Simulation summary

Calculations on PbHgBr₂I₂ (C2/m) with rVV10 yield a formation energy of -0.85 eV per atom.

With DFT-r2SCAN, we obtain for ZnV2O6 (Amm2) (remark: without LO-TO splitting) a highest zone-center phonon frequency of 1078 cm⁻¹. Measurements on ZnV2O6 (C2/m) find a highest zone-centre phonon of 914 cm⁻¹ (powder, Raman).

Calculations on InRh₂NiC (P4/mmm) (with the lattice vectors of MgRh₂NiC) with DFT-r2SCAN yield a mean distance to the nearest neighbour of 2.114 Å and a mean distance from the In site to its 12 nearest neighbours of 2.795 Å.

With r2SCAN+SOC, we obtain for Ca4Cu3AuGa2 (Cm) (-1% biaxial strain in the (001) plane) a volume of 20.7 Å³ per atom.

Calculations on Zr₂AuZn (Cmmm) with DFT (LDA) (remark: doubtful: it includes the strain energy of another functional's geometry) yield a formation energy of -0.39 eV per atom.

With DFT-r2SCAN, we obtain for ordered ZnS₀.₂Se₀.₆Te₀.₂ (R3m) a density of 6.266 g/cm³, a mean distance to the nearest neighbour of 2.629 Å, a lattice constant a of 3.761 Å, a lattice constant c of 46.95 Å and a mean distance from the Zn site to its 6 nearest neighbours of 2.680 Å.

Calculations on Al₃Cu₂ (I4/mmm) (P = 4 GPa) with MACE-MPA-0 (machine-learned potential) yield a lowest optical phonon at the zone centre (negative if imaginary) of 99.24 cm⁻¹.

Calculations on Ag4Zn2Si2Se3S5 (P1) (+1.5% uniaxial strain along [100]) with DFT-HSE06 yield a theoretical smallest direct gap of 2.615 eV.